Crystal, Space group, System, measured, Functional, Result
Co2Pd, I4/mmm, -, -, r2SCAN, formation enthalpy 0.05 eV/atom
WGa31Sb24As8, Cm, -, -, r2SCAN+rVV10, formation enthalpy -0.19 eV/atom
Lu2Co12P7, P-6, -, saturation moment per atom = 0.19 μB, r2SCAN, net magnetic moment μ 0.30 μ_B/atom
BaSm4Si3O12Se, P-6, -, -, "the study of doping limits (r2SCAN, against HSE06's band edges)", n-type Fermi-level limit below EC 1.06 eV
ErPdTl, P-62m, (30-32) surface, -, r2SCAN, γ_surf 1.08 J m-2
SrCO, I4mm, -, -, r2SCAN, formation enthalpy -0.86 eV/atom
double perovskite strontium copper tellurate, -, -, -, r2SCAN+U+rVV10, modulus of rigidity 57 GPa; elastic modulus (E) 152 GPa
Ca2ZnSi3, Fmmm, -, -, r2SCAN, density 3.08 g/cm3; energy above the convex hull of competing phases -1 meV per atom; atomisation energy per atom 3.77 eV/atom; electronic DOS g(EF) 0.34 per eV per atom
MoNiP, P-62m, (11-21) surface, -, RPBE, RPBE-calculated oxygen adsorption energy ΔE_O* -1.03 eV; RPBE-calculated nitrogen adsorption energy ΔE_N* -1.10 eV; RPBE adsorption energy difference E_ads(N) − E_ads(O) -0.066 eV
Zr4C3Bi, P63/mmc, -, -, r2SCAN, density 7.99 g/cm3; energy above the convex hull of competing phases 5 meV per atom; atomisation energy per atom 6.87 eV/atom; electronic DOS g(EF) 0.28 per eV per atom
Sr2Sc2Sn2O, I4/mmm, -, -, r2SCAN+rVV10, density 4.93 g/cm3; energy above the convex hull of competing phases -43 meV per atom; atomisation energy per atom 4.73 eV/atom; electronic DOS g(EF) 0.05 per eV per atom
cubic BaZrO3, Pm-3m, interstitial N, -, "r2SCAN, against HSE06's band edges", donor ionization energy ΔED from the conduction band edge 3.06 eV; acceptor ionization energy 2.58 eV; depth of the defect's deepest level from the nearer band edge 2.11 eV
Ca3Mg2Cu2P4, P-3m1, S in an interstitial position, -, "r2SCAN, against HSE06's band edges", acceptor ionization energy 0.72 eV; depth of the defect's deepest level from the nearer band edge 0.25 eV
ZnAlPS, R3m, -, -, r2SCAN, volume per atom 20.1 Å3/atom
Mo6GeSi, Pm-3, -, -, r2SCAN, density 9.49 g/cm3; energy above the convex hull of competing phases 2 meV per atom; atomisation energy per atom 5.53 eV/atom; electronic DOS g(EF) 0.45 per eV per atom
Cu3Nb2O8, P-1, -, "ordered moment = 0.89 μB (triclinic, polar helicoidal magnetic phase, powder, for Cu, 1.6 K)", r2SCANh, max. atomic moment 0.72 μ_B; magnetic polarization J 0.00 T; energy of the lowest non-ferromagnetic order relative to the ferromagnetic state -6 meV per magnetic atom
Pb2SeI2, R-3m, -, -, r2SCAN+rVV10, density 6.80 g/cm3; energy above the convex hull of competing phases 8 meV per atom; atomisation energy per atom 3.06 eV/atom
ordered CuAlSe1.5S0.5, C2, Hg substitutional on Al, -, "r2SCAN, against HSE06's band edges", acceptor ionization energy 0.15 eV; depth of the defect's deepest level from the nearer band edge 0.15 eV
perovskite dysprosium ferrite, -, (100) surface, -, the study of adsorption in HSE06 (starting from r2SCAN's structures), HSE06-calculated hydrogen adsorption energy ΔE_H -0.80 eV
Pd6PtZn2, P42/mnm, (301) surface, -, RPBE, RPBE-calculated hydrogen adsorption energy ΔE_H* -0.45 eV; energy of adsorption of OOH (GGA-RPBE) 3.978 eV; RPBE adsorption energy of H relative to that of OOH -4.43 eV
Ba2YInSe5, Cmc21, neutral Se vacancy, -, r2SCANh, net moment change per monovacancy (ΔM_vac) 0.00 μ_B
CaHf3N4, R-3m, (01-18) surface, -, r2SCAN, adsorption energy of intact H2O (r²SCAN) -0.75 eV
half-Heusler NbCoSb, -, -, -, r2SCAN+rVV10, incompressibility 173 GPa
GaN (gallium(III) nitride), -, -, "band gap = 3.4 eV (wurtzite, at Γ)", HSE06, calculated energy band gap 3.16 eV
ordered MgTe0.8S0.2, I-4m2, -, -, r2SCAN+rVV10, formation enthalpy -1.12 eV/atom
Cd2Sn2Sb3P, C2, -, -, HSE06, calculated energy band gap 0.34 eV
AuIn15Se16S8, Cm, -, -, HSE06, calculated energy band gap 0.98 eV
Mg8FeAl15O32, R-3m, -, -, r2SCAN, formation enthalpy -3.17 eV/atom
Ag2ZnSiS4, Pc, -, "band gap = 3.28 eV (monoclinic, direct), density = 4.366 g/cm³ (monoclinic, calculated from X-ray cell)", HSE06, calculated lowest direct bandgap 3.04 eV; density 4.29 g/cm3; energy above the convex hull of competing phases -20 meV per atom
BaPdO2, Cmcm, -, -, r2SCAN, incompressibility 78 GPa
β-yttrium trifluoride, -, -, -, r2SCAN0, calculated energy band gap 11.65 eV
Zr6NiGa2, P-62m, (20-21) surface, -, r2SCAN, γ_surf 1.82 J m-2